Calculated properties

Q: What does HSE06 give for magnesium orthovanadate (space group #166)?
A: The calculated VBM–CBM gap is 4.98 eV.
As measured, Mg3V2O8 (Cmce) has an optical gap of 3.85 eV (fundamental absorption boundary, optical absorption).

Task: estimate the GW (G₀W₀@r2SCAN) result for Ca3Fe2O5Cl2 (space group #139).
Answer: calculated VBM–CBM gap 2.63 eV
In the lab, it shows an optical gap of 2.08 eV (from a direct-gap Tauc fit, at an unstated temperature, by optical absorption).

Q: What does r2SCAN+rVV10 give for NiP2S6 (space group #5)?
A: The calculated VBM–CBM gap is 0.38 eV.

Task: estimate the HSE06 result for type K europium disilicate.
Answer: calculated VBM–CBM gap 2.77 eV